Calculated properties

| formula | space group | case | experimental value | method | remark | average volume per atom [Å³ per atom] |
|---|---|---|---|---|---|---|
| D022 TaPd3 | I4/mmm | at 20 GPa | TaPd3 (I4/mmm) at ambient pressure: volume = 15.01 Å³/atom (diffraction) | r²SCAN | - | 14.2 |
| PdRu3Zr8 | P4/mmm | - | - | PET-OMat-S (machine-learned potential) | - | 19.4 |
| Mo4Ru3Co | I4/mmm | - | - | r²SCAN | - | 14.2 |
| PbYBa | I4/mmm | - | - | GGA-PBEsol | - | 36.4 |
| C10H10Br2CdN6O2 | P-1 | - | - | rVV10 | - | 11.3 |
| GaRh2As | Pmc21 | - | - | GGA-PBEsol | - | 15.0 |
| Be2Mg3Se2Te3 | Imm2 | - | - | GGA-PBEsol | - | 25.8 |
| Ca3N2 (calcium nitride) | C2/m | - | - | MACE-MPA-0 (machine-learned potential) | - | 17.4 |
| AlCoNO | Pmc21 | - | - | GGA-PBEsol | not the ground state | 10.7 |
| Zn3Cu2CaO6 | P31m | - | - | GGA-PBEsol | - | 12.3 |
| CaCoNi2Ga4 | R-3m | +0.75% biaxial strain in the (10-10) plane | - | GGA-PBEsol | - | 15.5 |
| ordered YP0.8Sb0.2 | R-3m | (10-10) in-plane biaxial strain of -4.5% | - | GGA-PBEsol | - | 21.9 |
| hexagonal cadmium telluride | - | - | CdTe (F-43m): volume = 34.01 Å³/atom (diffraction) | r²SCAN | - | 35.3 |
| OsKOBr4 | C2/m | - | - | rev-vdW-DF2 | - | 25.2 |
| V2S3 (vanadium(III) sulfide) | R-3c | - | - | GGA-PBEsol | - | 15.0 |
| C10H14FeN4O12 | P-1 | - | volume = 9.23 Å³/atom (292 K, diffraction) | rVV10 | - | 8.9 |
| CrLiNaO4 | I-4 | - | - | r²SCAN | - | 14.8 |
| Al6CuNi3Pt2 | Amm2 | - | - | GGA-PBEsol | - | 12.8 |
| C18H14N2S4 | P21/c | +0.5% biaxial strain in the (100) plane | unstrained C18H14N2S4 (P21/c): volume = 11.28 Å³/atom (295 K, diffraction) | r2SCAN+D4 | - | 11.1 |
| CuPt6Sb | I4/mmm | - | - | r2SCAN+SOC | - | 15.5 |
| Ni2Pt4CoMnFe4 | P4mm | - | - | GGA-PBEsol | - | 12.7 |
| V7Ru | I4/mmm | - | - | r²SCAN | - | 13.2 |
| CO2 (carbon dioxide) | Pnma | under an applied pressure of 2 GPa | CO2 (Pa-3) at ambient pressure: volume = 14.82 Å³/atom (150 K, diffraction) | rev-vdW-DF2 | - | 12.6 |
| orthorhombic perovskite calcium titanate | - | - | volume = 11.17 Å³/atom (diffraction) | r2SCAN+SOC | - | 11.1 |